1. Al1 Cu2 Ga1 O4 in P$\bar{3}$m1: PBEsol calculated maximum gap around the Fermi energy 1.365 eV, calculated gap between the highest occupied and lowest unoccupied levels 1.365 eV [measured: CuAl0.5Ga0.5O2 (alloy, R-3m): band gap = 2.84 eV (optical absorption)]
2. ordered Mg$_{0.75}$Zn$_{0.25}$O in Pm$\bar{3}$m: HSE06 calculated maximum gap around the Fermi energy 4.184 eV, calculated gap between the highest occupied and lowest unoccupied levels 4.184 eV
3. aluminum orthoarsenate in I$\bar{4}$: PBE0@PBE calculated maximum gap around the Fermi energy 7.163 eV, calculated gap between the highest occupied and lowest unoccupied levels 7.163 eV
4. As1 Ga4 P1 Sb2 in Pm, selenium dopant on a phosphorus site (Se$_{\mathrm{P}}$), 1 of 4 replaced: r2SCAN+D4 calculated maximum gap around the Fermi energy 0.310 eV, calculated gap between the highest occupied and lowest unoccupied levels 0.000 eV
5. tin(IV) oxide, indium dopant on a tin site (In$_{\mathrm{Sn}}$) in a sheet, 25% In substitution: HSE06 calculated maximum gap around the Fermi energy 3.308 eV, calculated gap between the highest occupied and lowest unoccupied levels 0.116 eV, total magnetization of the cell 1 μ_B, largest atomic spin magnetic moment 0.160 μ_B
6. Al1 Mn1 O3 in P$\bar{1}$, neutral missing aluminum atom (v$_{\mathrm{Al}}$), 30-atom host supercell: HSE06 (remark: doubtful) calculated maximum gap around the Fermi energy 2.035 eV
7. alpha-Bi2SeO5 in Aem2: HSE06@PBE calculated maximum gap around the Fermi energy 3.942 eV, calculated gap between the highest occupied and lowest unoccupied levels 3.942 eV
8. Ba2PbHfO6 in P4/mmm, F substituting for O (next to 1 Hf and 1 Pb), 1 in 24: WC (remark: doubtful) calculated maximum gap around the Fermi energy 0.494 eV
9. ordered Hg$_{0.5}$Mg$_{0.5}$Se in P6$_3$mc: HSE06@PBE calculated maximum gap around the Fermi energy 1.065 eV, calculated gap between the highest occupied and lowest unoccupied levels 1.065 eV
10. Y2Sc3N5 in C2/m, neutral Sc vacancy (site 1 of 2), 30-atom cell: PBEsol calculated maximum gap around the Fermi energy 0.395 eV, calculated gap between the highest occupied and lowest unoccupied levels 0.000 eV
11. ordered Ge$_{0.5}$Si$_{0.5}$O$_2$ in I4$_1$md, neutral silicon-on-germanium antisite defect (Si$_{\mathrm{Ge}}$), 48-atom host supercell: HSE06@PBE calculated maximum gap around the Fermi energy 5.022 eV, calculated gap between the highest occupied and lowest unoccupied levels 5.022 eV
12. ordered GeS$_{0.5}$Te$_{0.5}$ in Cm, neutral sulfur-on-germanium antisite defect (S$_{\mathrm{Ge}}$) (next to 2 S and 1 Te), 36-atom host supercell: RPBE calculated maximum gap around the Fermi energy 0.306 eV, calculated gap between the highest occupied and lowest unoccupied levels 0.000 eV
13. ordered Ga$_{0.5}$Al$_{0.5}$As in P$\bar{4}$m2, tin dopant on an aluminum site (Sn$_{\mathrm{Al}}$), 1-in-8 doping, with +2% equibiaxial strain parallel to (001): PBE+D3(BJ) calculated maximum gap around the Fermi energy 0.533 eV, calculated gap between the highest occupied and lowest unoccupied levels 0.000 eV
14. Cd2 Cl1 P1 in R3m, biaxially strained by +2.4% in the ordered crystal's own (0001) plane: PW91 calculated maximum gap around the Fermi energy 0.556 eV, calculated gap between the highest occupied and lowest unoccupied levels 0.000 eV
15. gallium monoarsenide in Cmc2$_1$, biaxially strained by +1% in the (10$\bar{1}$0) plane: r²SCAN calculated maximum gap around the Fermi energy 0.852 eV, calculated gap between the highest occupied and lowest unoccupied levels 0.852 eV [measured: unstrained GaAs (phase not stated): band gap = 1.4 eV (direct, absorption edge)]
16. monoclinic GaAlO3 in C2/m, neutral O vacancy (next to 3 Al and 1 Ga), 30-atom cell: HSE06@PBE calculated maximum gap around the Fermi energy 3.837 eV, calculated gap between the highest occupied and lowest unoccupied levels 3.837 eV [measured: GaAlO3 (alloy, R-3c): band gap = 6.45 eV (film, XPS energy-loss onset)]